DFT results

Calculations on Sn2PbCaO6 (space group P4/mmm) with MACE-MPA-0 (machine-learned potential) yield a volume per atom of 13.7 Å^3/atom.

With MACE-MPA-0 (machine-learned potential), we obtain for Sr2OI2 (space group Ibam) (+1% biaxial strain in the (100) plane) a volume per atom of 33.2 Å^3/atom. Experimentally, unstrained Sr2OI2 (Ibam) has a volume of 31.09 Å³/atom (173 K, diffraction).

With GFN1-xTB (tight binding), we obtain for Si5C (space group I-4m2) (+1% uniaxial strain along [001]) a volume per atom of 17.9 Å^3/atom.

With SevenNet-l3i5 (machine-learned potential), we obtain for Ag6SnSb (space group Pmm2) (+1% biaxial strain in the (001) plane) a volume per atom of 19.9 Å^3/atom.